Q: What does HSE06 hybrid DFT give for tetragonal Ni2ZrSi2 (space group #139) (+1% biaxial strain in the (100) plane)?
A: The atomic volume is 13.6 Å^3/atom.
In experiments on unstrained Ni2ZrSi2 (I4/mmm), the volume is 13.61 Å³/atom (diffraction).

Task: estimate the SCAN+rVV10 result for tetragonal Bi2HoO4Cl (space group #123).
Answer: atomic volume 16.4 Å^3/atom
Experimentally, it has a volume of 16.46 Å³/atom (diffraction).

Q: What does DFT (PBEsol) give for tetragonal Sn8GePb7 (space group #81) (-2.4% biaxial strain in the (110) plane)?
A: The atomic volume is 35.8 Å^3/atom.

Q: What does r2SCAN meta-GGA give for monoclinic InGeP (space group #8)?
A: The atomic volume is 21.1 Å^3/atom.